Within PBEsol+DMFT, ordered Hf1.5Zr0.5NbVN4 in P1 is found to have a largest screened d-shell local moment in the paramagnetic phase of 0.466 μB, a maximum short-time (τ = 0) d-shell moment of 1.777 μB and a quasiparticle mass renormalization of 1.462.

Within rMS-RPBEl, the (100) surface of In2GaAs3 in Cmc21 (4.1 Å film) (remark: doubtful: it includes the strain energy of another functional's geometry) is found to have an E_surf of 0.32 J/m².

Within HSE, Zn12SiGe5O24 in P1 (remark: doubtful) is found to have a harmonic average of the effective mass of holes over crystal directions of 3.325 m_e.

The (010) surface of RbK2SnSb3 in Cm (6.5 Å film) was studied in HISS+SOC, where its ionization potential equals 3.26 eV.

Within HISS, the (10-10) surface plane of Cs3F2Cl in P-3m1 (3.8-Å-thick slab) is found to have an E_vac − E_CBM of 0.73 eV.

A neutral N vacancy (site 1 of 5) in In8N5As3 in P3m1 (48-atom cell) was studied in PBEsol+D3(BJ), where its average DOS within approximately ±0.4 eV of the Fermi level equals 0.158 states/eV per atom.

Within GGA-PBEsol, SrRh2Sn2 in P4/nmm is found to have an average DOS within approximately ±0.4 eV of the Fermi level of 0.572 states/eV per atom.

Within PBEsol+DMFT, Ag substituting for Cu in Co7Cu in Fm-3m (1 in 4) is found to have a largest screened d-shell local moment in the paramagnetic phase of 0.863 μB and a maximum short-time (τ = 0) d-shell moment of 1.628 μB.

Within r2SCAN+D4, a two-dimensional crystal of BiSbTe3 in R3m (layer count 3) (remark: doubtful) is found to have an ionization potential of 5.05 eV.

Within LDA, tungsten molybdenum sulfide (WMo2S6) in Cm (remark: doubtful) is found to have an electron effective mass of 0.61 m_e.

GdSn2 in Cmcm was studied in GGA-PBEsol, where its average DOS within approximately ±0.2 eV of the Fermi level equals 0.530 states/eV per atom, its spin polarisation in the vicinity of the Fermi level equals -16.65 % and its max. atomic spin moment ms equals 6.819 μB.

Within HSE, a neutral Ir-on-Al antisite in Ir3InAl2 in P4/mmm (24-atom cell, from the pure elements) (remark: doubtful: it includes the strain energy of another functional's geometry) is found to have a defect formation enthalpy ΔHf of 3.84 eV.

Within OFR2, Al5N2PSb2 in Imm2 (remark: doubtful: it includes the strain energy of another functional's geometry) is found to have a formation energy of -0.48 eV/atom.

Within HSE, the (100) surface plane of CsTiSeS2 in P-1 (21.5-Å-thick slab) is found to have a computed direct band gap of 1.844 eV.

Neutral V_Al in Ca3Mg2Al intermetallic in Cmmm (36-atom supercell) was studied in HSE, where its average DOS within approximately ±0.4 eV of the Fermi level equals 0.578 states/eV per atom.

The (001) surface plane of Ti6CN2 in P42/mnm (18.2-Å-thick slab) was studied in HSE (remark: doubtful: it includes the strain energy of another functional's geometry), where its E_surf equals 2.89 J/m².

Within r²SCAN, ordered Sr2Zn0.5Cd0.5Ge2OS6 in P-4 is found to have a static dielectric constant of 8.7.

Within r2SCAN+D3(BJ)-ATM, neutral V_Cu in CuGeF6 in P-1 (32-atom supercell) is found to have a net spin magnetic moment per cell of 5 μB and a max. atomic spin moment ms of 1.204 μB.

Within HSE03, the (110) surface of HfNiGe in F-43m (10.2 Å film) is found to have a computed VBM–CBM gap of 0.00 eV.

yttrium boride (YB6) in Pm-3m was studied in r²SCAN, where its lattice parameter along the a axis equals 4.089 Å, its density equals 3.735 g/cm³, its ⟨dNN⟩ equals 1.824 Å and its shortest interatomic distance equals 1.627 Å. When YB6 (Pm-3m) is measured, a = 4.113 Å (cubic, CsCl type) and the density is 3.67 g/cm³ (CaB6 type).

Neutral Cl_Br (site 1 of 2) in ReCl2Br2 in Immm (30-atom supercell) was studied in r2SCAN+D3(BJ), where its net spin magnetic moment per cell equals 0.000 μB and its max. atomic spin moment ms equals 1.210 μB.

Within GGA-PBEsol, Rh3CuNi4 intermetallic in Cmmm is found to have a density of 10.71 g/cm³, a ⟨dNN⟩ of 2.528 Å, a lattice parameter along the a axis of 7.085 Å, a length of lattice vector b of 7.301 Å, a lattice constant c of 3.638 Å and a mean separation ⟨d⟩ between nickel and its 12 closest neighbors of 2.553 Å.

sphalerite-type CdSe was studied in r²SCAN, where its mean atomic volume equals 28.9 Å³ per atom. When CdSe (P63mc) is measured, the volume is 28.05 Å³/atom (diffraction).

The (100) surface plane of tantalum germanide (Ta3Ge2) in P4/mbm (13.6-Å-thick slab) was studied in GGA-PBEsol, where its average DOS within approximately ±0.2 eV of the Fermi level equals 0.507 states/eV per atom.